Calculated properties

With the study of a defect (r2SCAN+rVV10, against HSE06's band edges), we obtain for Alᵢ in SrCaMgP₂ [Cmc2₁] a defect formation energy for a midgap Fermi level, minimized over the allowed atomic chemical potentials of 1.81 eV and an interstitial formation energy at mid-gap (elemental reference) of 1.74 eV.
With r²SCAN, we obtain for Ca₂Cu₂Ag [Cmmm] a total magnetic moment per atom of 0.00 μB per atom.
Calculations on indium dissolved at low concentration in Ta₅B₆ [Cmmm] with r²SCAN yield a solution energy of In of 3.27 eV, an E_sol(In) at the solubility limit of 3.27 eV and an In-induced volume change per dopant atom of 3.0 Å^3.
With r2SCAN+U, we obtain for NaGdTi₂O₆ [Pmn2₁] a shear modulus G of 91 GPa and a Young's modulus E of 232 GPa.
Calculations on the SrPd₄Si₄(310) surface [I4/m] with r²SCAN yield a specific surface energy of 1.16 J/m².
Calculations on Mg₅Rh₃ [I4/mmm] with r2SCAN+rVV10 yield a shear modulus G of 52 GPa and a Young's modulus E of 133 GPa.
With r²SCAN, we obtain for v_N⁰ in MnAm₂N₃ [Immm] a M_tot(with vacancy) − M_tot(pristine) of 0.91 μB.
Calculations on the (101) surface of C54 TiGe2 [Fddd] with r²SCAN yield a work function of 4.31 eV.
With r²SCAN, we obtain for the Cd₂SnSiN₄(010) surface [Pmn2₁] an adsorption energy of intact H₂O (r²SCAN) of -0.72 eV.
With r2SCAN+rVV10, we obtain for ZrPd3In2 [P-3m1] a ΔH_f of -0.69 eV per atom.
Calculations on La2Ni4GeP3 [P4mm] with r²SCAN yield an average volume per atom of 15.9 Å^3/atom.
Calculations on CaCu₂O₃ [Pmmn] with r²SCAN yield an average volume per atom of 12.2 Å^3/atom.
Calculations on v_O⁰ in Gd₂O₂Te [I4/mmm] with r²SCAN yield a M_tot(with vacancy) − M_tot(pristine) of 0.00 μB.
Calculations on wurtzite-kesterite Cu₂ZnSiS₄ with HSE06 yield an average volume per atom of 18.4 Å^3/atom. Measurements on Cu2ZnSiS4 (Pmn21) find a volume of 18.26 Å³/atom (296 K, diffraction).
Calculations on BaPt₂SnSb [P2₁/m] with r²SCAN yield a density ρ of 10.55 g cm⁻³, an energy relative to competing phases of 3 meV per atom, a cohesion energy of 4.74 eV per atom and a density of states at the Fermi energy of 0.45 per eV per atom.
With r²SCAN, we obtain for Ir₆ZnGa₅ [Immm] a bulk elastic modulus of 247 GPa.
With r2SCAN+rVV10, we obtain for the (105) surface of AgCdInS3 [I-42d] a specific surface energy of 0.60 J/m².
With r2SCAN+U, we obtain for Ni₁₆Sn₁₅SiO₄₈ [R3] a density ρ of 6.63 g cm⁻³ and an energy relative to competing phases of 65 meV per atom.
With r²SCAN, we obtain for RbCu₂I₃ [Pnma] a bulk elastic modulus of 14 GPa.
Calculations on Ac4Ir6O19 [I23] with r²SCAN yield a bulk elastic modulus of 145 GPa.
Calculations on the (10-17) surface of LiGe3SbTe5 [R3m] with r²SCAN (remark: perhaps lowered by a distortion) yield a specific surface energy of 0.24 J/m².
Calculations on CrB-type MnB with r²SCAN yield a highest magnetic moment on any atom of 2.16 μB, a net magnetization of 1.46 T, an absolute spin polarisation at the Fermi level of 8 % and an energy of the lowest non-ferromagnetic order relative to the ferromagnetic state of 5 meV per magnetic atom. In the lab, it shows a saturation moment per atom of 0.77 μB (10 K, vibrating-sample magnetometry).
With PBEsol, we obtain for the Hf₂TiSi₂(310) surface [P4/mbm] a work function of 4.06 eV.
With HSE06, we obtain for Cs2HfF6 [P-3m1] a computed band gap of 9.58 eV.